Computed values

| Compound | Space group | Functional | Remark | Result | measured |
|---|---|---|---|---|---|
| HgCl2 | Pnma | revPBE | it relaxed far from the starting structure | atomic volume 53.5 A^3/atom | volume = 27.37 Å³/atom (diffraction) |
| manganese selenophosphate | R-3 | vdW-DF2 | - | lattice parameter a 6.604 Å; c lattice constant 20.805 Å | a = 6.38 Å |
| disodium hexatitanate | C2/m | LDA | - | formation enthalpy -3.21 eV per atom | formation enthalpy = -6320 kJ/mol (powder, 298.15 K, hydrofluoric acid solution calorimetry) |
| magnesium dibromide | P-3m1 | rVV10 | - | atomic volume 27.0 A^3/atom | - |